We ran PBEsol on WSiC2 (Pmn21) and found that its lattice constant a is 3.082 angstrom, its unit-cell parameter b is 6.630 angstrom, its unit-cell parameter c is 4.487 angstrom, its theoretical density is 8.547 g/cm³, its ⟨d$_{NN}$⟩ is 1.907 angstrom and its shortest interatomic distance is 1.874 angstrom.
When the (001) surface of titania(B) (No. 12) (12.4 Å film) is calculated with LDA, the electron affinity (EA) is 4.7 eV. In experiments on TiO2 (phase not stated), the electron affinity is 3.9 eV.
When a Hg$_\text{Al}$ center (site 3 of 3) in InAl$_5$Sb$_6$ (No. 3) (1 in 10) is calculated with PBEsol, the energy of substitution is 0.8 eV.
When a neutral Vac$_\text{V}$ center in CV$_2$ (No. 164) (27-atom cell) is calculated with rev-vdW-DF2, the DOS within ~0.4 eV of E$_F$ is 0.683 states/eV per atom.
When a neutral C$_\text{i}$ center in Ti$_7$WC$_4$ (No. 160) (24-atom cell, from the pure elements) is calculated with PBE (remark: doubtful: it includes the strain energy of another functional's geometry), the defect formation enthalpy ΔH$_f$ is -2.0 eV.
We ran PBEsol on a neutral W interstitial in WP (P-6m2) (36-atom cell, W-rich) and found that its defect formation enthalpy ΔH$_f$ is 8.7 eV.
We ran r²SCAN+rVV10 on boron nitride (No. 187) (remark: doubtful) and found that its directionally averaged hole effective mass (harmonic mean) is 0.943 m0.
When TiNbN$_2$(11$\bar{2}$0) (No. 187) (5.9 Å film) is calculated with PBE, the specific surface energy is 2.5 J/m2.
When a nanosheet of Zr2TeSSe2 is calculated with HSE06 (remark: doubtful: it includes the strain energy of another functional's geometry), the enthalpy of mixing from the two-dimensional end members ZrSSe and ZrTeSe of the same structure type is 0.246 meV/atom.
We ran PBE on GeSiO4 (P-421m) and found that its lattice constant a is 4.354 angstrom, its unit-cell parameter c is 5.611 angstrom, its theoretical density is 5.141 g/cm³, its ⟨d$_{NN}$⟩ is 1.804 angstrom and its shortest interatomic distance is 1.787 angstrom.
We ran PBE on GaIn$_2$PAs$_2$(100) (No. 119) (8.4 Å film) and found that its ⟨d$_{NN}$⟩ is 2.527 angstrom, its film thickness measured between the outermost atomic centers is 6.869 angstrom and its shortest interatomic distance is 2.467 angstrom.
When GaAlN$_2$(010) (No. 26) (5.4 Å film) is calculated with PBE+D3(BJ), the electron affinity (EA) is 3.4 eV.
When Nb$_2$As$_3$P(010) (No. 8) (5.0 Å film) is calculated with rev-vdW-DF2 (remark: doubtful: it includes the strain energy of another functional's geometry), the specific surface energy is 1.8 J/m2.
We ran PET-OMat-S (machine-learned potential) on TiNbRu$_2$(110) (No. 123) (6.5 Å film) and found that its specific surface energy is 2.3 J/m2.
When a neutral Ga-on-Sc antisite in ScGaN2 (R-3m) (under +1% of biaxial strain in the (0001) plane ({111} on the underlying cubic axes), 28-atom cell) is calculated with HSEsol, the calculated widest gap in the density of states around E$_F$ is 2.925 eV and the calculated occupied-unoccupied gap is 2.925 eV.
We ran MACE-MPA-0 (machine-learned potential) on Li$_2$BiNbO$_6$ (No. 148) and found that its E$_f$ is -2.0 eV/atom.
When stannic oxide(100) (No. 87) (10.8 Å film) is calculated with PBE, the calculated band-gap energy is 0.7 eV. When SnO2 (P42/mnm) is measured, the band gap is 3.6 eV (n-type).
When the (001) surface of B20 RuGe (P213) (4.8 Å film) is calculated with PBEsol, the ⟨d$_{NN}$⟩ is 2.393 angstrom, the film thickness measured between the outermost atomic centers is 3.077 angstrom and the shortest interatomic distance is 2.393 angstrom.
When an In$_\text{Si}$ center in YFe$_2$Si$_2$ (No. 139) (1 in 10) is calculated with LDA, the DOS within ~0.4 eV of E$_F$ is 0.933 states/eV per atom, the total magnetization of the cell is 0.000 μ_B and the largest single-site spin moment (m$_{max}$) is 0.000 μ_B.
We ran PBE on a neutral V$_\text{Be}$ center in RbBe$_2$BO$_3$F$_2$ (No. 155) (36-atom cell, from the pure elements) and found that its defect formation enthalpy ΔH$_f$ is 10.0 eV.
We ran revPBE on bcc niobium metal(110) (7.0 Å film) and found that its work function Φ is 4.4 eV. When it is measured, the work function is 4.96 eV (single crystal, (110) face, Kelvin probe force spectroscopy).
We ran LDA on Na$_4$H$_3$F(110) (No. 123) (7.2 Å film) and found that its ionization potential (IP) is 4.6 eV.
We ran PBE on Sr$_2$F$_3$Cl (No. 160) (remark: without LO-TO splitting) and found that its maximum zone-center phonon frequency (no LO-TO splitting) is 313 cm^-1.
When the (100) surface of TiTaGe2Si2 (C2) (8.6 Å film) is calculated with PBE, the DOS within ~0.2 eV of E$_F$ is 0.564 states/eV per atom.
When bismuth orthovanadate(100) (No. 125) (8.4 Å film) is calculated with r²SCAN+rVV10, the ionization potential (IP) is 7.2 eV.
When 4H-lead diiodide is calculated with r²SCAN+D3(BJ), the effective mass of electrons is 0.36 m0.
When HfNi2Si2 (I4/mmm) is calculated with PBEsol, the mean atomic volume is 13 Å3/atom.
We ran r2SCAN on Li2O (Fm-3m) and found that its E$_f$ is -2.0 eV/atom. When Li2O (Fm-3m) is measured, the formation enthalpy is -598.73 kJ/mol (antifluorite, 298 K).
When LiZn$_3$(0001) (No. 194) (6.6 Å film) is calculated with PET-OMat-S (machine-learned potential), the specific surface energy is 0.7 J/m2.
We ran PET-OMAD-S (machine-learned potential) on Mg$_4$Ge$_2$SnSiN$_8$ (No. 1) and found that its E$_f$ is -0.8 eV/atom.
When a sheet of Sn4Pb3GeSe8 is calculated with PBE (remark: doubtful), the electron affinity (EA) is 3.2 eV.
We ran PW91 on Au3In (Pmmn) and found that its DOS within ~0.2 eV of E$_F$ is 0.312 states/eV per atom.